Calculated properties

Compound & Space group & Functional & Shear elastic modulus [GPa] & E-modulus [GPa] & expt. \\
\hline
orthorhombic Ac$_4$GeTe$_3$ & No. 65 & LDA & 29 & 75 & - \\
trigonal praseodymium oxysulphide (Pr$_2$O$_2$S) & No. 164 & r2SCAN & 58 & 147 & - \\
orthorhombic GaPdLu & No. 62 & r2SCAN & 31 & 84 & - \\
tetragonal aluminium niobate (AlNbO$_4$) & No. 113 & r2SCAN & 119 & 303 & - \\
rhombohedral Co$_{15}$Mn$_2$Y$_2$ & No. 166 & r2SCAN & 64 & 168 & - \\
Magnéli phase Ti$_7$O$_{13}$ & - & r2SCAN & 97 & 250 & - \\
rhombohedral Al$_2$AgY & No. 166 & r2SCAN & 53 & 134 & - \\
monoclinic Pb$_2$Cs$_2$Se$_3$ & No. 15 & r²SCAN+rVV10 & 7 & 18 & - \\
orthorhombic In$_4$PdCa & No. 63 & r²SCAN+rVV10 & 29 & 76 & - \\
monoclinic Al$_2$Na$_2$Si$_3$O$_{10}$ & No. 5 & r2SCAN & 23 & 53 & - \\
Mg4Ti5OsO16 & P1 & r2SCAN & 64 & 167 & - \\
tetragonal Sn$_2$BaP$_2$ & No. 105 & r²SCAN+rVV10 & 20 & 52 & - \\
Y4Pd12P & Im-3m & r2SCAN & 39 & 106 & - \\
SrMg24Zn3Ni4O32 & I4/mmm & r²SCAN+U & 115 & 281 & - \\
orthorhombic WTaTlO$_6$ & No. 46 & r²SCAN+rVV10 & 58 & 147 & - \\
cubic Rh$_7$Sb & No. 225 & r2SCAN & 125 & 323 & - \\
orthorhombic ZnNi$_6$W & No. 65 & r2SCAN & 88 & 234 & - \\
cubic iron monosilicide (FeSi) & No. 221 & r2SCAN & 138 & 355 & FeSi (P213): shear modulus 116.5 GPa (ultrasonic interferometry with synchrotron X-rays), Young's modulus 310 GPa \\
cubic HfRaO$_3$ & No. 221 & r2SCAN & 108 & 267 & - \\
Sr3SbP & P21/c & r²SCAN+rVV10 & 20 & 49 & - \\
tetragonal Hg$_4$Na$_8$Rb & No. 139 & r²SCAN+rVV10 & 7 & 18 & - \\
MnCoGa & P-3m1 & r2SCAN & 65 & 168 & - \\
orthorhombic Co$_4$La$_2$Ba$_2$O$_{11}$ & No. 47 & r²SCAN+U & 73 & 187 & - \\
tetragonal SnGa$_2$MgN$_4$ & No. 121 & r2SCAN & 84 & 215 & - \\